DFT results

compound	space group	case	functional	remark	result	experimental value
monoclinic SbFeO2F2	C2/c	at 8 GPa	r²SCAN	-	lattice constant a 11.69 Å; lattice constant b 4.802 Å; lattice constant c 5.294 Å; density 5.749 g/cm³; mean distance to the nearest neighbour 1.939 Å; shortest distance from Sb to its first shell of neighbours 1.998 Å	SbFeO2F2 (C2/c): a = 11.913, b = 4.96, c = 5.5 Å (single crystal, 293 K, single-crystal X-ray diffraction, on the paper's own axes)
cubic zinc telluride	-	-	r²SCAN	-	bulk modulus 50 GPa	bulk modulus = 51 GPa
HfTaC2	Cm	-	r²SCAN	-	density 13.59 g/cm³; mean distance to the nearest neighbour 2.256 Å; lattice constant a 10.17 Å; lattice constant b 4.532 Å; lattice constant c 6.431 Å; β of the conventional cell 108.5 °	Ta0.5Hf0.5C (alloy, rock salt, Fm-3m): density = 13.6 g/cm³ (X-ray diffraction)
tetragonal FeCl2 (ferrous chloride)	P42/mnm	-	AM05	not the ground state	lowest optical phonon at the zone centre (negative if imaginary) -25.63 cm⁻¹	-
monoclinic Li2TeO3 (lithium tellurite)	Cc	+1% biaxial strain in the (100) plane	PET-OMat-S (machine-learned potential)	-	energy relative to the unstrained cell 0.587 meV/atom; mean in-plane stress, positive in tension 0.757 GPa	-
hexagonal TlZnGd	P63/mmc	+0.8% biaxial strain in the (0001) plane	PBE+U	-	largest spin moment on one atom 7.264 μB	-
orthorhombic AlYScN3	Imm2	-	GGA-PBEsol	doubtful	mean electron effective mass 0.28 electron masses	-
orthorhombic Li2HOCl	Pnma	-	GGA-PBE	doubtful	hole mass (harmonic mean over directions) 3.940 m_e	-
tetragonal RuTiSr2O6	P4/mmm	+1.5% biaxial strain in the (001) plane	PET-OMAD-S (machine-learned potential)	-	energy relative to the unstrained cell 5.435 meV/atom; mean in-plane stress, positive in tension 4.827 GPa	-
hexagonal SnGe	P63mc	-	GGA-PBE	-	volume 30.0 Å³ per atom	-
monoclinic Mo3WS3Te5	Pm	+1.6% biaxial strain in the (001) plane, other dimensions held	rev-vdW-DF2	-	mean electron effective mass 0.66 electron masses	-
trigonal Cu3NiPt2	P-3m1	-	revTPSS	-	density of states within about 0.2 eV of the Fermi level 0.752 states/eV per atom; spin polarisation near the Fermi level -47.65 %; largest spin moment on one atom 0.790 μB	-
BiI	F-43m	-	optB88-vdW	-	density of states within about 0.2 eV of the Fermi level 1.210 states/eV per atom; mean Fermi velocity 3.536 10⁵ m/s	-
rhombohedral BiPt2Y2Sb	R3m	-	PET-OMat-S (machine-learned potential)	-	formation energy -1.11 eV per atom	-
tetragonal LaMg7	P4/mmm	-	SevenNet-l3i5 (machine-learned potential)	-	bulk modulus 35 GPa	-
gamma′-Co3Ta	-	at 5 GPa	PBE+SOC	-	density of states at the Fermi level 0.786 states/eV per atom; mean Fermi velocity 2.932 10⁵ m/s	-
CdAl2Se2Te2	C2	-3% biaxial strain in the (001) plane	HSE06@PBE	-	calculated band gap 2.21 eV	-
silver iodide-IV	-	+3% biaxial strain in the (001) plane	optB88-vdW	-	volume 32.1 Å³ per atom	unstrained AgI (P6mm): volume = 34.45 Å³/atom (diffraction)
2H-SnS2	P-3m1	-0.5% uniaxial strain along [1-100]	PBE+D3(BJ)	-	lattice constant a 3.655 Å; lattice constant c 5.809 Å; density 4.504 g/cm³; mean distance to the nearest neighbour 2.576 Å; shortest distance from Sn to its first shell of neighbours 2.576 Å; longest distance from Sn to its first shell of neighbours 2.583 Å	unstrained SnS2 (2H, P-3m1): a = 3.647, c = 5.899 Å; unstrained SnS2 (berndtite, P-3m1): density = 4.5 g/cm³ (synthetic)
orthorhombic Ta2O5 (tantalum pentoxide)	Cmmm	+1% biaxial strain in the (100) plane	GGA-PBEsol	-	volume 14.0 Å³ per atom	unstrained Ta2O5 (Pmmm): volume = 12.73 Å³/atom (diffraction)
orthorhombic ZnMgO2	Pmn21	-	r²SCAN	-	mean electron effective mass 0.30 electron masses	-
Cs3Rb3O2Br2	Fmmm	+3% biaxial strain in the (001) plane	GGA-PBE	-	longest distance from Br to its first shell of neighbours 4.151 Å; strain normal to the (001) plane -1.183 %	-
tetragonal Pt3Co4Fe7	P4/mmm	-	GGA-PBE	-	net magnetic moment 2.02 μB per atom	-
A15 Nb3Sn	Pm-3n	at 3 GPa	PET-MAD-S 1.6 (machine-learned potential)	-	volume 18.4 Å³ per atom	Nb3Sn (Pm-3n) at ambient pressure: volume = 18.64 Å³/atom (diffraction)